DFT results

Bi(IO3)(SO4) (P2_1/c) was studied in r²SCAN+rVV10, where its mean atomic volume equals 13 A^3/atom.
TlPbZrNbO6 (R3m) was studied in HSE, where its calculated electronic band gap equals 3.0 eV.
Ge5As4P25 (P-1) was studied in r²SCAN+rVV10, where its rigidity modulus equals 16 GPa and its Young's modulus of elasticity equals 41 GPa.
zinc nickel oxide (Zn10Ni3O16) (Cmce) was studied in r²SCAN+U, where its mean atomic volume equals 10 A^3/atom.
In5S5Br (Pmn2_1) was studied in r²SCAN+rVV10, where its bulk modulus K equals 42 GPa.
beryllium boride (BeB2) (P6_3mc) was studied in linear response in r²SCAN, where its λ equals 0.39.
Ge2S3 (P6_3/mmc) was studied in r²SCAN, from the optical spectrum, where its plasma frequency ωp of the free electrons equals 3.82 eV.
Within rev-vdW-DF2, As2Se (C2/m) is found to have a D_calc of 5.36 g cm⁻³, an energy above the lowest-energy combination of other phases of 82 meV atom⁻¹ and a DOS at the Fermi level of 0.04 per eV per atom.
calcium silver iodide (Ca3Ag4I10) (P-1) was studied in r²SCAN, where its bulk modulus K equals 9 GPa.
tantalum iron phosphide (Ta4FeP) (P4/mcc) was studied in r²SCAN, where its rigidity modulus equals 119 GPa and its Young's modulus of elasticity equals 303 GPa.
Within r²SCAN, the (20-1) surface of Al4Si3O12 (C2/m) is found to have a surface energy γ of 0.8 J m⁻².
ordered Ag3Sn1.5Ge1.5Si2P6 (Cm) was studied in r²SCAN+rVV10, where its mean atomic volume equals 20 A^3/atom.
Within r²SCAN+rVV10, KTlIn2TeSe3 (P4/mbm) is found to have a bulk modulus K of 27 GPa.
mercury sulfide (HgS) (Pnma) was studied in r²SCAN+D4, where its mean atomic volume equals 25 A^3/atom. In the lab, HgS (F-43m) shows a volume of 25.05 Å³/atom (diffraction).
Ga3OCl5 (P2_1/c) was studied in the Bethe-Salpeter equation for an X-ray absorption spectrum (on r²SCAN's bands), where its BSE-calculated cross-section σ at the first peak of the oxygen K-edge NEXAFS spectrum equals 3.07 Mb.
Within strained cells' stresses (r²SCAN+rVV10), KAg3Sn4Ge3Si3As12 (R3) (temperature: 300, bands: hse06, carriers: holes, doping: 19) is found to have a longitudinal modulus used as AMSET input of 76 GPa.